VNICl3 in P-1
functional: r2SCANh
calculated direct band gap: 2.019 eV

orthorhombic cesium lead bromide, -0.8% [001] uniaxial strain
functional: LDA
calculated direct band gap: 2.761 eV

AgCdAsS4 in I-4, on the lattice of AgZnAsS4
functional: GW (G0W0@r2SCAN)
calculated direct band gap: 2.784 eV

Ca$_{2}$Ta$_{2}$O$_{7}$ (calcium pyrotantalate) in C2/m
functional: AM05
calculated direct band gap: 4.730 eV

MgBiO$_{3}$ in R-3
functional: TASK
calculated direct band gap: 1.700 eV

ZnTe in P-3m1
functional: HSE06+D3(BJ)
calculated direct band gap: 1.746 eV
lab value: ZnTe (sphalerite, F-43m): band gap 2.2 eV

CsIn$_{4}$I$_{5}$ in I4/m
functional: HSE06
calculated direct band gap: 2.518 eV
hole effective mass (harmonic mean over directions): 0.651 m_e

MgO (magnesium oxide) in P3m1, lattice fixed to that of ZnO
functional: HSE06
calculated direct band gap: 5.219 eV
lab value: unstrained MgO (Fm-3m): band gap 7.8 eV